Calculated properties

formula	space group	case	observed	method	remark	result
KAlF4	-	(100) film, about 7 Å thick (on the ordered crystal's own axes), with Cl for the outermost F	-	HSEsol	-	calculated minimum vertical band gap 6.533 eV
triclinic CuCo2BiO4	P-1	Mn_Cu center, substituted fraction x = 1/4	-	DFT-HSE06	-	M_tot per cell 3.916 μB; largest on-site spin moment 3.634 μB
eta-AuSn4	Ccce	-	AuSn4 (Aea2): volume = 24.84 Å³/atom (diffraction)	vdW-DF	-	V/N 29 Å^3/atom
cubic CoCu3(111) slab	Pm-3m	film 4.1 angstroms in thickness	-	DFT-PBE	-	magnetic moment 0.4 μ_B/atom
rhombohedral Pb2SSe(11-20) slab	R-3m	film 6.4 angstroms in thickness	-	PET-OMAD-S (machine-learned potential)	-	E_surf 0.6 J/m2
hexagonal ZrMoN2	P-6m2	-	-	DFT-PBEsol	-	lattice constant a 2.939 angstrom; cell length c 5.827 angstrom; calculated density 8.197 g/cm³; ⟨dNN⟩ 2.192 angstrom; closest atom–atom distance 2.145 angstrom
tetragonal Cs4SnPb3I12	I4/m	-	-	DFT-PBE	-	heat of formation -1.1 eV atom⁻¹
rhombohedral Bi2Te3	R-3m	ultrathin sheet, 2 monolayers	Bi2Te3 (R-3m): ionisation energy = 5.3 eV (photoemission threshold)	HSE06@PBE	-	ionization potential 5.1 eV
cubic AlGa3N4	Pm-3m	-	-	CHGNet 0.3.0+D3(BJ) (machine-learned potential)	-	mixing enthalpy with respect to Fm-3m AlN and Fm-3m GaN 21.15 meV atom⁻¹
Ga2Al2GeO8	C2/m	N substituting for O (next to 2 Al), 1 in 16	-	DFT-PBE	-	M_tot per cell 0.999 μB; largest on-site spin moment 0.553 μB
rhombohedral InGa2AlAs4(11-20) slab	R3m	film 10.3 angstroms in thickness	-	DFT-PBE	-	E_surf 0.5 J/m2
YAlO3	R-3c	-	-	DFT-HSE06	-	calculated Eg 6.8 eV
Hf2Zr3S10	-	ultrathin sheet	-	PBE0	-	electron affinity 4.7 eV
monoclinic Al5Ga3N8	Cm	-	-	PBE+D3(BJ)	doubtful: it includes the strain energy of another functional's geometry	mixing enthalpy with respect to P63mc GaN and P63mc AlN 2.363 meV atom⁻¹
Y2Se3	-	ultrathin sheet	-	vdW-DF-C09	-	electron affinity 4.6 eV
rhombohedral CuGaTe2	R3m	Pb_Cu center, substituted fraction x = 1/7	-	DFT-PBE	doubtful: it includes the strain energy of another functional's geometry	substitutional energy 0.8 eV
CuCl	-	slab cut parallel to the (110) plane, thickness ~9 Å, Br replacing the outermost Cl atoms	-	MS2	-	electron affinity 3.9 eV
orthorhombic InAl2SbAs2(100) slab	Imm2	film 4.2 angstroms in thickness	-	DFT-HSE06	-	calculated Eg 2.2 eV
monoclinic Ga3P2As(010) slab	Cm	film 17.5 angstroms in thickness	-	PBE+D3(BJ)	doubtful: it includes the strain energy of another functional's geometry	E_surf 0.9 J/m2
trigonal TaNb2C3	P-3m1	-	-	DFT (LDA)	-	DOS within ~0.2 eV of EF 0.343 states/eV per atom
rhombohedral SrSnSe2	R-3m	-	-	DFT-PBE	-	V/N 30 Å^3/atom
monoclinic Ge6Si	C2/m	neutral V_Ge center (site 2 of 6), 56-site supercell, μ_Ge at the Ge-rich limit	-	DFT-r2SCAN	doubtful: it includes the strain energy of another functional's geometry	E_form 2.9 eV
monoclinic Zn2Cd4Se3Te3	Cm	-	-	PET-MAD-S 1.6 (machine-learned potential)	-	V/N 30 Å^3/atom
MoSTe	R3m	As substituting for S, 14.3% As	-	r²SCAN+rVV10	-	calculated max. energy gap near EF 0.371 eV; calculated E_LUMO − E_HOMO 0.000 eV
luzonite AlGa3As4	-	-	-	DFT-r2SCAN	-	mixing enthalpy with respect to F-43m AlAs and F-43m GaAs 2.716 meV atom⁻¹
tetragonal Pb2ZrTiO6	I4mm	Bi_Pb center, Bi doping level: 25%	-	DFT-PBE	-	lattice constant a 5.762 angstrom; cell length c 8.449 angstrom; average distance from the dopant site to its 4 nearest neighbors 2.381 angstrom; relative change in mean atomic volume -0.359 %
Sn3Ge4Si5	P3m1	neutral Si vacancy (site 4 of 5), 36-atom cell	-	DFT-PBEsol	-	calculated E_LUMO − E_HOMO 0.000 eV
tetragonal Ge2SiN4	I-42d	Ga_Ge center, substituted fraction x = 1/8	-	DFT-PBE	doubtful: it includes the strain energy of another functional's geometry	substitutional energy 0.7 eV
tetragonal NbNiAl2(100) slab	I-4m2	film 7.6 angstroms in thickness	-	DFT-r2SCAN	-	DOS within ~0.2 eV of EF 0.829 states/eV per atom
trigonal InGaS2	P-3m1	ultrathin sheet, 1L nanosheet	-	PBE+D3(BJ)	doubtful	electron affinity 4.5 eV
CuAu-type NaBi	-	-	-	DFT-r2SCAN	-	DOS within ~0.4 eV of EF 0.342 states/eV per atom
rhombohedral CaPdBr6	R-3	Pt_Pd center, substituted fraction x = 1/4	-	DFT-PBE	-	lattice constant a 6.710 angstrom; cell length c 18.55 angstrom; average distance from the dopant site to its 6 nearest neighbors 2.511 angstrom; relative change in mean atomic volume 0.217 %